Simulation summary

KAg₂Cl₃ (Immm), with the lattice vectors of KNa₂Cl₃
functional: SevenNet-l3i5 (machine-learned potential)
lowest zone-center optical phonon frequency (negative if imaginary): -89.95 cm-1

MoFeB₈ (C2/m), -2.25% uniaxial deformation along [010]
functional: PBE
lattice parameter a: 7.390 Å
lattice constant b: 2.939 Å
lattice parameter c: 7.300 Å
crystallographic density Dx: 5.043 g/cc
nearest-neighbor distance averaged over all atoms: 1.810 Å
shortest B nearest-neighbour distance: 1.719 Å

Zn₂TiSnO₆ (R3)
functional: rigid-ion Morse (force field)
average volume per atom: 10.8 Å^3/atom

Cs₂BaV₄O₁₂ (P4/mmm)
functional: PBE+U
remark: doubtful
CBM effective mass: 2.82 m₀

Al₂TaNbS₈ (C2)
functional: PBEsol
remark: doubtful
reciprocal of the direction-averaged inverse hole effective mass: 1.039 m₀

PtTe2, sheet
functional: HSEsol
valence band maximum below the vacuum level: 5.21 eV

W₃P (I4̄2m)
functional: LAK
remark: doubtful: it includes the strain energy of another functional's geometry
formation energy from the elements: -0.02 eV per atom

LiAuCl2 (P4/mmm)
functional: optB88-vdW
reciprocal of the direction-averaged inverse hole effective mass: 0.847 m₀

CdSnO₃ (R32)
functional: PBEsol
remark: doubtful
reciprocal of the direction-averaged inverse hole effective mass: 1.602 m₀

YH₃ (Pm3̄m)
functional: PBE
calculated E_gap: 2.54 eV
experimental value: YH3 (P-3c1): band gap 2.45 eV

CdCoCl₄ (C2/m), (100) in-plane biaxial strain of +2.4%
functional: rev-vdW-DF2
lattice parameter a: 11.37 Å
lattice constant b: 3.747 Å
lattice parameter c: 6.637 Å
crystallographic density Dx: 3.755 g/cc
nearest-neighbor distance averaged over all atoms: 2.494 Å
shortest Co nearest-neighbour distance: 2.453 Å

La₄N₃F₃ (P2/m)
functional: r2SCAN
formation energy from the elements: -2.62 eV per atom

CdZn3S2Te2 (Cmm2), +2% biaxial strain in the (010) plane, other dimensions held
functional: PET-MAD-S 1.6 (machine-learned potential)
E_strain: 7.710 meV per atom
average in-plane stress (tensile positive): 2.329 GPa

Al2PSb (P3m1)
functional: HSE03
calculated E_gap: 0.69 eV

CuGaO₂ (R3m), under uniaxial strain of +2.25% in the [112̄0] direction, other dimensions fixed
functional: PBEsol
nearest-neighbor distance averaged over all atoms: 1.906 Å
shortest Ga nearest-neighbour distance: 1.854 Å
longest Ga bond length in the first coordination shell: 1.978 Å

BaGaAlTe4 (I222)
functional: PBE
average volume per atom: 36.3 Å^3/atom

AgCuS (Cmcm), -1.2% uniaxial deformation along [100]
functional: r2SCAN
average volume per atom: 18.3 Å^3/atom
experimental value: unstrained AgCuS (Cmcm): volume 18.00 Å³/atom (diffraction)

HfMoSe₅ (I4mm), under 2 GPa
functional: WC
density of states N(E) averaged over approximately EF ± 0.2 eV: 0.599 states/eV per atom

TiVGe₂ (Pmmm)
functional: r2SCAN
density of states N(E) averaged over approximately EF ± 0.2 eV: 0.654 states/eV per atom
average vF: 3.963 10⁵ m/s

y-Y₂Si₂O₇, +1% uniaxial deformation along [100]
functional: PBEsol
calculated Eg (direct): 5.314 eV

ScInAlN₃ (P3m1)
functional: PBEsol
average volume per atom: 10.7 Å^3/atom

Ru₄Ge₃Si (R3)
functional: PET-OMat-S (machine-learned potential)
average volume per atom: 14.3 Å^3/atom

TiV4Mo (F-43m)
functional: PET-OMAD-S (machine-learned potential)
Voigt–Reuss–Hill shear modulus: 40.37 GPa
Young's modulus (Voigt–Reuss–Hill average): 112.5 GPa
elastic stiffness c11: 240.2 GPa
elastic stiffness c12: 145.5 GPa
elastic stiffness c44: 36.28 GPa

B2 MgY (Pm-3m), started as CsCl type
functional: revPBE
average volume per atom: 28.1 Å^3/atom
experimental value: volume 27.65 Å³/atom (diffraction)

Nb₂O₅ (Pmmn)
functional: r2SCAN
remark: without LO-TO splitting
maximum zone-center phonon frequency (no LO-TO splitting): 977 cm-1
experimental value: Nb2O5 (H, P2/m): highest zone-centre phonon 995 cm⁻¹ (298 K)

WMo₂ (P3̄m1), -1.5% uniaxial deformation along [0001]
functional: PBEsol
average volume per atom: 15.4 Å^3/atom

BaCdSb2 (I4/mmm), -4.5% biaxial strain in the (001) plane, other dimensions held
functional: r2SCAN
calculated E_gap: 0.00 eV

Ba₂CrSO₆ (I4/mmm)
functional: PBE+U
formation energy from the elements: -2.21 eV per atom

ScAlO3 (Cm)
functional: LAK
remark: doubtful: it includes the strain energy of another functional's geometry
formation energy from the elements: -3.47 eV per atom

GaTeCl, free-standing 2D crystal
functional: LDA
EA: 4.27 eV

Pb₂ZrSnO₆ (P4/mmm), under 8 GPa
functional: LDA
average volume per atom: 13.0 Å^3/atom

TaAl3 (I4/mmm), on the lattice of HfAl3
functional: WC
density of states N(E) averaged over approximately EF ± 0.2 eV: 0.207 states/eV per atom
average vF: 3.479 10⁵ m/s